Computed values

β-silicon carbide; Tersoff (force field); atomic volume: 10.4 A^3/atom; vs expt.: volume = 10.35 Å³/atom (diffraction)
MoTiN2 (P-6m2); optB88-vdW; atomic volume: 11.6 A^3/atom
InGaBiI (P63mc); PET-OMAD-S (machine-learned potential); atomic volume: 35.3 A^3/atom
PtBi2 (P31m), +2.4% biaxial strain in the (0001) plane; DFT (PBE); atomic volume: 27.7 A^3/atom; vs expt.: unstrained PtBi2 (Pa-3): volume = 25.08 Å³/atom (diffraction)
rock-salt InN (Fm-3m); DFT (PBEsol); atomic volume: 12.6 A^3/atom; vs expt.: InN (P63mc): volume = 15.39 Å³/atom (diffraction)
cubic perovskite lead metastannate; DFT (PBE); atomic volume: 14.3 A^3/atom; vs expt.: PbSnO3 (Fd-3m): volume = 15.39 Å³/atom (diffraction)
InGaSeTe (Fmmm), +3.6% uniaxial strain along [100]; DFT (PBE); atomic volume: 29.8 A^3/atom
TiHfSi4 (F222), under uniaxial strain of +2% in the [001] direction; MACE-MPA-0 (machine-learned potential); atomic volume: 15.3 A^3/atom
VHfN2 (P-6m2); DFT (PBE); atomic volume: 10.4 A^3/atom
Co2PdPbO4 (P2/m), under uniaxial strain of +1.5% in the [010] direction; DFT (PBEsol); atomic volume: 11.4 A^3/atom
trigonal tellurium; PBE+D3; atomic volume: 33.4 A^3/atom; vs expt.: volume = 33.77 Å³/atom (diffraction)
PdNi3Ge2Si2 (Pm), at 7.5 GPa; CHGNet 0.3.0 (machine-learned potential) (remark: doubtful: it relaxed to a cell whose proportions differ from the given one's by over 8%); atomic volume: 13.0 A^3/atom
bismuth monotelluride (P-3m1), under biaxial strain of +1.6% in the (0001) plane; PET-MAD-S 1.6+D3(BJ) (machine-learned potential); atomic volume: 35.1 A^3/atom; vs expt.: unstrained BiTe (P-3m1): volume = 33.89 Å³/atom (diffraction)
PdPtSi2 (Pmc2_1); DFT (PBEsol); atomic volume: 14.8 A^3/atom
cesium telluride (Fm-3m); PET-MAD-S 1.6 (machine-learned potential); atomic volume: 59.3 A^3/atom
nickel subsulfide (R32); DFT (PBE); atomic volume: 13.5 A^3/atom; vs expt.: volume = 13.60 Å³/atom (diffraction)
ScIn3N4 (Pm); r2SCAN meta-GGA; atomic volume: 15.3 A^3/atom
Pt2Ti2S7Se (Cm); DFT (PBE); atomic volume: 20.2 A^3/atom
aluminum antimonide (I-4m2); WC; atomic volume: 22.8 A^3/atom; vs expt.: AlSb (F-43m): volume = 28.86 Å³/atom (diffraction)
Y2ScInN4 (I-4m2), +3% biaxial strain in the (001) plane; MACE-MPA-0 (machine-learned potential); atomic volume: 14.1 A^3/atom
SnTe (P63/mmc); r2SCAN meta-GGA; atomic volume: 40.5 A^3/atom; vs expt.: SnTe (Fm-3m): volume = 31.11 Å³/atom (diffraction)
cubic diamond (carbon); LAK; atomic volume: 5.7 A^3/atom; vs expt.: volume = 5.67 Å³/atom (303 K, diffraction)
hafnium titanate (I-4m2), under biaxial strain of +1.5% in the (110) plane; DFT-LDA; atomic volume: 12.5 A^3/atom
H2O (Cmc21); DFT-LDA; atomic volume: 8.4 A^3/atom; vs expt.: volume = 10.72 Å³/atom (diffraction)
CrK3F7 (P4/mbm), NM calculation; vdW-DF2; atomic volume: 16.1 A^3/atom
In3Al2P3As2 (Cm); PET-OMat-S (machine-learned potential); atomic volume: 25.1 A^3/atom
hexagonal close-packed aluminum; revTPSS; atomic volume: 16.2 A^3/atom; vs expt.: Al (Fm-3m): volume = 16.60 Å³/atom (diffraction)
AlCuAs2P2 (C2); MACE-MPA-0 (machine-learned potential); atomic volume: 19.4 A^3/atom
AlGaP2 (P-4m2), under biaxial strain of +1.2% in the (110) plane; PET-OMAD-S (machine-learned potential); atomic volume: 20.5 A^3/atom
Ge2N2O (Cmc2_1); DFT (PBEsol); atomic volume: 13.9 A^3/atom; vs expt.: volume = 13.68 Å³/atom (diffraction)
MoWO4 (P-6m2); r2SCAN+rVV10; atomic volume: 11.3 A^3/atom
fcc Ir (Fm-3m); vdW-DF-C09; atomic volume: 14.2 A^3/atom; vs expt.: volume = 14.15 Å³/atom (diffraction)